DFT results

[DFT-PBEsol] rock-salt InN (Fm-3m), -1.5% biaxial strain in the (001) plane: cell volume per atom = 12.4 Å³/atom [experiment: unstrained InN (P63mc): volume = 15.39 Å³/atom (diffraction)]
[RPBE] rock-salt ScBi (Fm-3m), +1% uniaxial strain along [111]: cell volume per atom = 28.5 Å³/atom
[DFT-PBE] Li2SnWS6 (R3): cell volume per atom = 22.3 Å³/atom
[rev-vdW-DF2] PdN6H12O4 (C2/m) (remark: doubtful: the cells may be in different spin or electronic states, so their differences needn't come from the stated change): cell volume per atom = 8.7 Å³/atom
[DFT-PBE] MgY4ScFe2 (R-3m): cell volume per atom = 23.7 Å³/atom
[PET-MAD-S 1.6 (machine-learned potential)] LaAgZn (P-6m2), +2% axial strain in the [11-20] direction: cell volume per atom = 23.4 Å³/atom
[PET-OMat-S (machine-learned potential)] CoSn2 (I4/mcm), under biaxial strain of +3% in the (001) plane: cell volume per atom = 19.4 Å³/atom [experiment: unstrained CoSn2 (I4/mcm): volume = 18.42 Å³/atom (diffraction)]
[DFT-PBE] SrHfO3 (P4mm) (remark: doubtful): cell volume per atom = 14.1 Å³/atom
[DFT-PBE] HfWO5 (Pm): cell volume per atom = 13.8 Å³/atom
[DFT-PBE] WCrO6 (P4/mmm): cell volume per atom = 13.1 Å³/atom
[BLYP] cubic SrF2: cell volume per atom = 17.3 Å³/atom [experiment: volume = 16.26 Å³/atom (diffraction)]
[MACE-MPA-0 (machine-learned potential)] LiAlNb2O6 (Pmm2), at 4 GPa: cell volume per atom = 11.7 Å³/atom